rhombohedral Sn3SSe5 [R3] by PBE+D3 -> volume 26.7 Å³/atom
monoclinic Ta2SSe3 [Pm] by PBE+D3(BJ) (remark: doubtful: the average over energy may be far from the value at the Fermi level itself, and can even change the other way) -> density of states within about 0.4 eV of the Fermi level 0.614 states/eV per atom
rhombohedral NaSbTe2 [R-3m], uniaxially strained by +3.6% along [0001] by CHGNet 0.3.0 (machine-learned potential) -> energy relative to the unstrained cell 0.848 meV/atom, uniaxial stress, positive in tension 0.263 GPa
rhombohedral Ga8P7As [R3], (0001) biaxial strain, ε = +1% by PBEsol -> volume 18.9 Å³/atom
B2 SiRu by CHGNet 0.3.0 (machine-learned potential) -> volume 12.7 Å³/atom
monoclinic Pd3PtGe2Si2 [Pm] by PBEsol -> lattice constant a 5.675 Å, lattice constant b 3.541 Å, lattice constant c 6.097 Å, density 9.703 g/cm³, mean distance to the nearest neighbour 2.455 Å, β of the conventional cell 90.04 °
trigonal Pt2Bi2Te5 [P-3m1] by LDA -> bulk modulus 70 GPa
tetragonal iron diantimonide [I4/mcm], uniaxially strained by -0.5% along [001] by MACE-MPA-0 (machine-learned potential) -> volume 19.9 Å³/atom [measured: unstrained FeSb2 (Pnnm): volume 20.32 Å³/atom (diffraction)]
tetragonal Al2PAs [P-4m2] by PBE -> static dielectric constant 11.0
CdCl2-type nickel chloride [R-3m], P = 1.5 GPa by PBE+D3(BJ) -> lowest optical phonon at the zone centre (negative if imaginary) 175.2 cm⁻¹
alpha-AuO2F6 by rev-vdW-DF2 (remark: doubtful: the average over energy may be far from the value at the Fermi level itself, and can even change the other way) -> density of states within about 0.2 eV of the Fermi level 0.995 states/eV per atom
Pd3Ni3GeSi2 [P-6], +1.6% biaxial strain in the (0001) plane by WC -> calculated band gap 0.00 eV
trigonal MgCdZnO3 [P3m1], uniaxially strained by +1.5% along [0001] by GW (G0W0@PBE) -> calculated band gap 1.13 eV
trigonal SiGe [P3m1], +3.6% strain along [11-20], no Poisson relaxation by PBE0 -> calculated smallest direct gap 1.412 eV
tetragonal Al4AsSb3 [I-42m], (001) biaxial strain, ε = +2.4% by PBEsol (remark: without LO-TO splitting) -> highest zone-center phonon 333 cm-1
monoclinic Hf2SiN4 [Cc] by PET-OMat-S (machine-learned potential) -> bulk modulus 158 GPa